Simulation summary

Within DFT-PBEsol, β-Si3N4 in P63/m (+3.6% uniaxial strain along [1-100]) is found to have a volume of 10.7 Å³ per atom. In experiments on unstrained Si3N4 (P63/m), the volume is 10.39 Å³/atom (200 K, diffraction).
Au2BiScO4 in P-3m1, trigonal (+0.75% biaxial strain in the (0001) plane) was studied in AM05, where its volume equals 16.1 Å³ per atom.
Within MACE-MPA-0 (machine-learned potential), Ni2Co3Al3 in P4mm, tetragonal is found to have an energy of formation of -0.22 eV per atom.
LaNi2Ge2 in I4/mmm (at 8 GPa) was studied in DFT-PBE, where its density of states within about 0.2 eV of the Fermi level equals 0.742 states/eV per atom.
Within GFN1-xTB (tight binding), NbWS4 in Cm, monoclinic (+1.2% biaxial strain in the (100) plane) is found to have a density of states within about 0.2 eV of the Fermi level of 0.760 states/eV per atom, an energy relative to the unstrained cell of 2.966 meV/atom and a mean in-plane stress, positive in tension of 2.127 GPa.
LaAl6 in Pm-3m, cubic was studied in DFT (r2SCAN), where its volume equals 31.3 Å³ per atom.
An ultrathin sheet of ordered In0.75Ga0.25S was studied in DFT-PBE, where its mean electron mass equals 0.25 electron masses.
Within hybrid DFT (HSE06), a sheet of P2SeS2 (on the lattice of As2SeS2) is found to have a calculated band gap of 3.18 eV.
Within rSCAN, ordered W0.25Mo0.75S2 in Pmm2, orthorhombic (+3% biaxial strain in the (010) plane, other dimensions held) is found to have a mean electron mass of 0.58 electron masses.
Within DFT-PBEsol, K2AgAlCl6 in Fm-3m, cubic (+1.6% biaxial strain in the (001) plane, other dimensions held) is found to have a mean electron mass of 0.31 electron masses.
Within LAK, Si3Ge2Sn in P3m1, trigonal (+3.6% biaxial strain in the (0001) plane) is found to have an energy relative to the unstrained cell of 31.44 meV/atom and a mean in-plane stress, positive in tension of 5.410 GPa.
Within DFT-PBEsol, Ru3Ni in P-6m2, hexagonal (+3% biaxial strain in the (0001) plane, other dimensions held) is found to have a calculated band gap of 0.00 eV.
ordered Si0.5Ge0.5 in P3m1, trigonal was studied in SevenNet-l3i5 (machine-learned potential), where its energy of formation equals 0.01 eV per atom.
Within DFT-PBEsol, ZnVCrO4 in Imma, orthorhombic is found to have an energy of formation of -2.03 eV per atom.
Within DFT-PBE, La2Ni2In in Pbam is found to have a largest spin moment on one atom of 0.000 μB.
BaCa2F6 in P-3m1, trigonal was studied in DFT-PBEsol (remark: doubtful), where its hole mass (harmonic mean over directions) equals 3.408 m_e.
Within mBJ, Ga3Al3As5Sb in Cm, monoclinic (+1% biaxial strain in the (001) plane) is found to have a mean electron mass of 0.16 electron masses.
NiCd2ZnSe4 in Pm, monoclinic was studied in MACE-MPA-0 (machine-learned potential), where its energy of formation equals -0.44 eV per atom.
Within DFT-PBEsol, PbWS3Se in P3m1, trigonal is found to have a density of states within about 0.2 eV of the Fermi level of 0.658 states/eV per atom.
Within DFT-PBE, CsKI2 in P-3m1 is found to have a mean electron mass of 0.35 electron masses.
A sheet of WMoS4 was studied in hybrid DFT (HSE06), where its electron affinity equals 3.83 eV.
Within DFT (r2SCAN), Lu2ScAlO6 in I4/m, tetragonal is found to have a calculated band gap of 4.15 eV.
ordered W0.5Mo0.5Se2 in P-6m2, hexagonal was studied in SCAN (remark: doubtful: it includes the strain energy of another functional's geometry), where its energy of formation equals -0.57 eV per atom.
anatase TiO2 in I41/amd was studied in B3LYP, where its calculated band gap equals 3.91 eV. Experiment gives TiO2 (I41/amd) a band gap of 3.2 eV (anatase).
Li2Ag in P6/mmm, hexagonal was studied in DFT (r2SCAN), where its lowest optical phonon at the zone centre (negative if imaginary) equals -89.05 cm⁻¹.
Within DFT-PBEsol, cuprite (dicopper oxide) is found to have a volume of 12.6 Å³ per atom. As measured, Cu2O (Pn-3m) has a volume of 12.97 Å³/atom (diffraction).
Within HSE06@PBE, K2NaInAs2 in Ibam is found to have a calculated smallest direct gap of 1.173 eV.
GeInSbS4 in I-4m2, tetragonal was studied in PET-OMat-S (machine-learned potential), where its lowest optical phonon at the zone centre (negative if imaginary) equals -140.0 cm⁻¹.
Within DFT (LDA), SrCdSbF in P4/nmm, tetragonal is found to have a volume of 21.6 Å³ per atom.
Within DFT (r2SCAN), La3GeN3O2 in Fmm2 is found to have a hole mass (harmonic mean over directions) of 1.116 m_e.
Mg2LaTaO6 in C2/m, monoclinic was studied in DFT-PBEsol, where its volume equals 13.4 Å³ per atom.
orthorhombic MgGeN2 in Pna21 was studied in DFT-PBEsol, where its volume equals 12.0 Å³ per atom.